Computed values

As measured, ZnGa2Se4 (I-4) has a band gap of 2.2 eV (defect chalcopyrite, 298 K, approximate). When defect chalcopyrite ZnGa2Se4 is calculated with PBE, the theoretical smallest valence-to-conduction band gap at the same k-point is 1.504 eV.
When TiSSe (#160) is calculated with LAK, the theoretical smallest valence-to-conduction band gap at the same k-point is 1.146 eV.
We ran PBE0 on Si2GeSn (#25) (shear strain of +3% between the [100] and [001] directions) and found that its theoretical smallest valence-to-conduction band gap at the same k-point is 1.484 eV.
When RbYOTe (#25) ((001) plane strained biaxially by -1.5%) is calculated with HSE06, the theoretical smallest valence-to-conduction band gap at the same k-point is 0.790 eV.
When lead hafnium titanium oxide (Pb3HfTi2O9) (#25) is calculated with RPBE, the theoretical smallest valence-to-conduction band gap at the same k-point is 2.356 eV.
When SnGeTe2 (R-3m) (+0.8% biaxial strain in the (0001) plane) is calculated with GLLB-SC, the theoretical smallest valence-to-conduction band gap at the same k-point is 0.509 eV.
When Sc2In2BN5 (#160) is calculated with PBEsol, the theoretical smallest valence-to-conduction band gap at the same k-point is 1.411 eV.
When indium gallium aluminum nitride (In2GaAl5N8) (#156) ((0001) plane strained biaxially by -0.8%) is calculated with PBE, the theoretical smallest valence-to-conduction band gap at the same k-point is 0.865 eV.
We ran HSE06@PBE on Al4N3P (#187) and found that its theoretical smallest valence-to-conduction band gap at the same k-point is 2.259 eV.
When magnesium lanthanum oxide (MgLa2O4) (#139) (uniaxial strain ∥ [110]: +2.4%) is calculated with HSE06, the theoretical smallest valence-to-conduction band gap at the same k-point is 3.978 eV.
When MgSiN2 (Pna21) is measured, the smallest direct gap is 6.35 eV (film, optical transmittance). We ran r2SCAN+D3(BJ) on chalcopyrite MgSiN2 (I-42d) and found that its theoretical smallest valence-to-conduction band gap at the same k-point is 4.274 eV.
We ran HSE06 on a sheet of CdI2 and found that its theoretical smallest valence-to-conduction band gap at the same k-point is 3.734 eV.
Experiment gives AgInS2 (I-42d) a band gap of 1.9 eV (chalcopyrite, direct, at unspecified low temperature, electroreflectance). When tetragonal AgInS2 is calculated with rev-vdW-DF2, the theoretical smallest valence-to-conduction band gap at the same k-point is 0.209 eV.
We ran HSE06@PBE on magnesium zinc chloride (MgZnCl4) (#115) and found that its theoretical smallest valence-to-conduction band gap at the same k-point is 5.639 eV.
When tetragonal BaO2 (I4/mmm) (+1% biaxial strain in the (110) plane) is calculated with PBE, the theoretical smallest valence-to-conduction band gap at the same k-point is 2.349 eV.
We ran PBE0@PBE on a sheet of BiSbSeTe2 (+3% uniaxial strain in its plane, at right angles to a shortest lattice vector) and found that its theoretical smallest valence-to-conduction band gap at the same k-point is 1.782 eV.
When zirconium hafnium titanium sulfide (ZrHf2TiS8) (#21) is calculated with HSE06, the theoretical smallest valence-to-conduction band gap at the same k-point is 0.909 eV.
When InSbSTe2 (#160) is calculated with HSE06, the theoretical smallest valence-to-conduction band gap at the same k-point is 1.310 eV.
When AgAlSSe (Cc) (-0.75% biaxial strain in the (010) plane) is calculated with PBE, the theoretical smallest valence-to-conduction band gap at the same k-point is 1.484 eV.
In the lab, CdS (hexagonal, P63mc) shows a band gap of 2.42 eV. When rock-salt CdS (Fm-3m) is calculated with B3LYP, the theoretical smallest valence-to-conduction band gap at the same k-point is 2.956 eV.
When cesium aluminum fluoride (CsAlF4) (#119) is calculated with HSE06@PBE, the theoretical smallest valence-to-conduction band gap at the same k-point is 9.011 eV.
Measurements on GaAs (zincblende, F-43m) find a band gap of 1.42 eV (300 K, spectroscopic ellipsometry). When wurtzite GaAs (P63mc) is calculated with WC, the theoretical smallest valence-to-conduction band gap at the same k-point is 0.354 eV.
We ran mBJ on Hf2ZrSi3O12 (#1) and found that its theoretical smallest valence-to-conduction band gap at the same k-point is 6.018 eV.
As measured, unstrained Al2O3 (R-3c) has a band gap of 8.8 eV. We ran PBEsol on α-Al2O3 ((0001) plane strained biaxially by -3.6%) and found that its theoretical smallest valence-to-conduction band gap at the same k-point is 6.354 eV.
When CsH2AsO4 (#11) is calculated with PBE, the theoretical smallest valence-to-conduction band gap at the same k-point is 3.893 eV.
When Cd6SSe5 (#156) is calculated with WC, the theoretical smallest valence-to-conduction band gap at the same k-point is 0.431 eV.
When Sn3S5Se (#156) is calculated with LDA, the theoretical smallest valence-to-conduction band gap at the same k-point is 1.175 eV.
Measurements on BiOBr (P4/nmm) find a smallest direct gap of 3.0 eV (293 K, optical absorption). We ran LDA on tetragonal BiOBr and found that its theoretical smallest valence-to-conduction band gap at the same k-point is 2.212 eV.
When cadmium hafnium tin oxide (Cd4HfSnO8) (#10) ((010) plane strained biaxially by -1%) is calculated with PBEsol, the theoretical smallest valence-to-conduction band gap at the same k-point is 0.793 eV.
We ran LDA on In4AlP2Sb3 (#44) ((001) plane strained biaxially by -1%) (remark: doubtful: the gap is so narrow that the bands may be crossed or inverted) and found that its theoretical smallest valence-to-conduction band gap at the same k-point is 0.020 eV.
When barium strontium chloride (BaSr2Cl6) (#174) ((0001) plane strained biaxially by -1.5%) is calculated with HSE06@PBE, the theoretical smallest valence-to-conduction band gap at the same k-point is 6.034 eV.
We ran r2SCAN+rVV10 on Ge4Se3Te (Pm) (-3% biaxial strain in the (001) plane) (remark: doubtful: the gap is so narrow that the bands may be crossed or inverted) and found that its theoretical smallest valence-to-conduction band gap at the same k-point is 0.825 eV.